v2-sregTM predicts that CuAu-type NiPt has a magnetic moment of 0.54 μB/atom. Experimentally, Ni0.5Pt0.5 (alloy, Fm-3m) has a saturation moment per atom of 0.22 μB (average moment per atom).
PBEsol gives CaMn2Sb2 (P-3m1, trigonal) (biaxially strained by +3% in the (0001) plane, cell otherwise fixed) (remark: not the ground state) a magnetic moment of 1.40 μB/atom.
PBEsol predicts that SmIr3B (Pm-3m) (-1.5% biaxial strain in the (001) plane) has a magnetic moment of 1.01 μB/atom.
r2SCAN gives Mn3Pt (P-4m2, tetragonal) (+0.8% uniaxial strain parallel to [100]) a magnetic moment of 0.00 μB/atom.
PBEsol gives La2FeO4 (I4/mmm) a magnetic moment of 0.39 μB/atom.
WC predicts that β-CrPO4 (Cmcm) (spins ferromagnetic) has a magnetic moment of 0.50 μB/atom.
PBEsol predicts that Pd7Ni (Fm-3m, cubic) (ferromagnetic configuration) (remark: doubtful) has a magnetic moment of 0.29 μB/atom.
r2SCAN predicts that Fe5Pt4Ni4 (I4/m, tetragonal) has a magnetic moment of 1.49 μB/atom.
PBEsol predicts that Co2NiGeSi2 (P4/mmm, tetragonal) has a magnetic moment of 0.13 μB/atom.
TPSS gives Sc3CoPt2 (P4/mmm, tetragonal) a magnetic moment of 0.13 μB/atom.
HSE03 gives Cu4P6N12O (I-43m, cubic) a magnetic moment of 0.17 μB/atom.
HSE06 predicts that Pb2MnWO6 (C2/m) (spins parallel) has a magnetic moment of 0.50 μB/atom.
LDA+U predicts that SnVF5 (Immm, orthorhombic) (ferromagnetic configuration) has a magnetic moment of 0.29 μB/atom.
PBEsol gives VCr5RhNi (P1, triclinic) (lattice parameters set to Ta5VRhNi values) (remark: doubtful) a magnetic moment of 0.31 μB/atom.
rev-vdW-DF2 predicts that VMnGaC (P-6m2, hexagonal) has a magnetic moment of 0.29 μB/atom.
r2SCAN predicts that FeAu2In (Pmmm, orthorhombic) (+1.5% uniaxial strain parallel to [100]) has a magnetic moment of 0.00 μB/atom.
r²SCAN+rVV10 predicts that Ag2FeCuP2O8 (P-4, tetragonal) has a magnetic moment of 0.36 μB/atom.
N12 gives neptunium trichloride (NpCl3) (P63/m, hexagonal) a magnetic moment of 1.00 μB/atom.
SCAN gives Mn2NiZnC (P4/mmm, tetragonal) a magnetic moment of 1.34 μB/atom.
HSE06 predicts that TaFe (Pm-3m) (spins tetrahedral) has a magnetic moment of 0.00 μB/atom.
HSE03 predicts that LiZrCoSi (P-43m) has a magnetic moment of 0.25 μB/atom.
PBEsol+SOC predicts that Mg2In3MnS8 (R-3m, rhombohedral) has a magnetic moment of 0.29 μB/atom.
TPSS predicts that Tl2MnSnTe4 (I-42m, tetragonal) (+2% (001) biaxial strain) has a magnetic moment of 0.00 μB/atom.
TPSS predicts that iron monoboride (FeB) (Cmcm, orthorhombic) (+1.5% uniaxial strain parallel to [010]) has a magnetic moment of 0.75 μB/atom. In experiments on unstrained FeB (FeB type, Pnma), the saturation moment per atom is 0.56 μB (bulk magnetic measurements).